Calculations on Br4 Cu1 K1 Rb1 in I$\bar{4}$m2 with GGA-PBEsol (remark: without LO-TO splitting) yield a highest-frequency Γ mode without LO–TO splitting of 228 1/cm.
With GGA-PBE, we obtain for Ge1 O6 Si2 in C2 (remark: doubtful) a reciprocal of the direction-averaged inverse hole effective mass of 3.528 m_e.
With GGA-PBEsol, we obtain for C1 Hf1 Mo1 N1 in R3m an E$_f$ of -0.89 eV/atom.
In the lab, GaN (P63mc) shows a volume of 11.52 Å³/atom (diffraction). Calculations on gallium(III) nitride in P6$_3$/mmc with PET-MAD-S 1.6 (machine-learned potential) yield a cell volume per atom of 9.7 Å^3/atom.